DFT results

[r2SCAN] Ag2NiO2 (space group C2/m): relative change in magnetic moment per unit volumetric strain, (dM/M)/(dV/V) = -0.25, bulk modulus under hydrostatic loading = 145 GPa
[r2SCAN] GeMn8 (space group #69): relative change in magnetic moment per unit volumetric strain, (dM/M)/(dV/V) = 0.62, bulk modulus under hydrostatic loading = 81.3 GPa
[r2SCAN] C4HfSc5 (space group #12): relative change in magnetic moment per unit volumetric strain, (dM/M)/(dV/V) = 0.23, bulk modulus under hydrostatic loading = 118 GPa
[r2SCAN] BiCu2O4 (space group Fddd): relative change in magnetic moment per unit volumetric strain, (dM/M)/(dV/V) = -0.20, bulk modulus under hydrostatic loading = 78.9 GPa
[r2SCAN] Ga2PSr8 (space group #12): relative change in magnetic moment per unit volumetric strain, (dM/M)/(dV/V) = 0.52, bulk modulus under hydrostatic loading = 15.5 GPa
[r2SCAN] AlCoMnV (space group #99): relative change in magnetic moment per unit volumetric strain, (dM/M)/(dV/V) = 12.9, bulk modulus under hydrostatic loading = 163 GPa
[r2SCAN] La4Y5 (space group I4/mmm): relative change in magnetic moment per unit volumetric strain, (dM/M)/(dV/V) = 1.68, bulk modulus under hydrostatic loading = 30.0 GPa
[r2SCAN+U] A-site-ordered perovskite BaCo2LaO6 (space group #123): relative change in magnetic moment per unit volumetric strain, (dM/M)/(dV/V) = 0.18, bulk modulus under hydrostatic loading = 169 GPa
[r2SCAN] FePd3 (space group #194): relative change in magnetic moment per unit volumetric strain, (dM/M)/(dV/V) = 0.05, bulk modulus under hydrostatic loading = 184 GPa; vs experiment: FePd3 (atomically ordered cubic (Cu3Au type), Pm-3m): bulk modulus 188 GPa (single crystal, high-pressure single-crystal neutron diffraction)
[r2SCAN] Fe2Ni2PdPt2 (space group #12): relative change in magnetic moment per unit volumetric strain, (dM/M)/(dV/V) = 0.49, bulk modulus under hydrostatic loading = 206 GPa
[r2SCAN] Co5GeMn6 (space group #65): relative change in magnetic moment per unit volumetric strain, (dM/M)/(dV/V) = 1.07, bulk modulus under hydrostatic loading = 108 GPa
[r2SCAN] In2Ti9Zn (space group #123): relative change in magnetic moment per unit volumetric strain, (dM/M)/(dV/V) = 0.72, bulk modulus under hydrostatic loading = 102 GPa
[r2SCAN] CrPd5Te (space group #123): relative change in magnetic moment per unit volumetric strain, (dM/M)/(dV/V) = 0.33, bulk modulus under hydrostatic loading = 142 GPa
[r2SCAN] Ir2Mg2Zn (space group #127): relative change in magnetic moment per unit volumetric strain, (dM/M)/(dV/V) = 2.18, bulk modulus under hydrostatic loading = 120 GPa
[r2SCAN] Ni3Rh (space group #139): relative change in magnetic moment per unit volumetric strain, (dM/M)/(dV/V) = 0.79, bulk modulus under hydrostatic loading = 224 GPa
[r2SCAN] NiPSiZr (space group #129): relative change in magnetic moment per unit volumetric strain, (dM/M)/(dV/V) = -0.78, bulk modulus under hydrostatic loading = 159 GPa
[r2SCAN] PdRhSbSnSr (space group #129): relative change in magnetic moment per unit volumetric strain, (dM/M)/(dV/V) = 2.25, bulk modulus under hydrostatic loading = 89.5 GPa
[r2SCAN] InLa3Zn (space group #63): relative change in magnetic moment per unit volumetric strain, (dM/M)/(dV/V) = 1.28, bulk modulus under hydrostatic loading = 38.4 GPa
[r2SCAN] L21 FeRu2Sn: relative change in magnetic moment per unit volumetric strain, (dM/M)/(dV/V) = 0.53, bulk modulus under hydrostatic loading = 218 GPa
[r2SCAN] SmCr4Al8 (space group I4/mmm) (remark: 4f moments left out): relative change in magnetic moment per unit volumetric strain, (dM/M)/(dV/V) = 0.95, bulk modulus under hydrostatic loading = 96.1 GPa
[r2SCAN] Co2InTi (space group #225): relative change in magnetic moment per unit volumetric strain, (dM/M)/(dV/V) = 1.55, bulk modulus under hydrostatic loading = 148 GPa
[r2SCAN] AlPd6Ti5 (space group #71): relative change in magnetic moment per unit volumetric strain, (dM/M)/(dV/V) = -0.02, bulk modulus under hydrostatic loading = 162 GPa
[r2SCAN] WFePt2 (space group P4/mmm): relative change in magnetic moment per unit volumetric strain, (dM/M)/(dV/V) = 0.37, bulk modulus under hydrostatic loading = 252 GPa
[r2SCAN] Co6Ga6Hf (space group #71): relative change in magnetic moment per unit volumetric strain, (dM/M)/(dV/V) = 0.83, bulk modulus under hydrostatic loading = 153 GPa
[r2SCAN] Y2Ni16Ga (space group R3m): relative change in magnetic moment per unit volumetric strain, (dM/M)/(dV/V) = 2.23, bulk modulus under hydrostatic loading = 170 GPa
[r2SCAN] In2Pt9V (space group #123): relative change in magnetic moment per unit volumetric strain, (dM/M)/(dV/V) = 2.00, bulk modulus under hydrostatic loading = 229 GPa
[r2SCAN+rVV10] Ni5GeSe2 (space group I4/mmm): relative change in magnetic moment per unit volumetric strain, (dM/M)/(dV/V) = 2.31, bulk modulus under hydrostatic loading = 55.2 GPa
[r2SCAN+U] FeCr2Ti3(PO4)6 (space group P1): relative change in magnetic moment per unit volumetric strain, (dM/M)/(dV/V) = 0.07, bulk modulus under hydrostatic loading = 120 GPa
[r2SCAN] Gd2Ni12P7 (space group #174): relative change in magnetic moment per unit volumetric strain, (dM/M)/(dV/V) = 0.02, bulk modulus under hydrostatic loading = 182 GPa
[r2SCAN] FeIr9Ru2 (space group #123): relative change in magnetic moment per unit volumetric strain, (dM/M)/(dV/V) = 0.83, bulk modulus under hydrostatic loading = 344 GPa
[r2SCAN] Cu2P3O10 (space group P21/m): relative change in magnetic moment per unit volumetric strain, (dM/M)/(dV/V) = 0.02, bulk modulus under hydrostatic loading = 85.7 GPa
[r2SCAN] Ti5VSb2 (space group P-4m2): relative change in magnetic moment per unit volumetric strain, (dM/M)/(dV/V) = 1.85, bulk modulus under hydrostatic loading = 123 GPa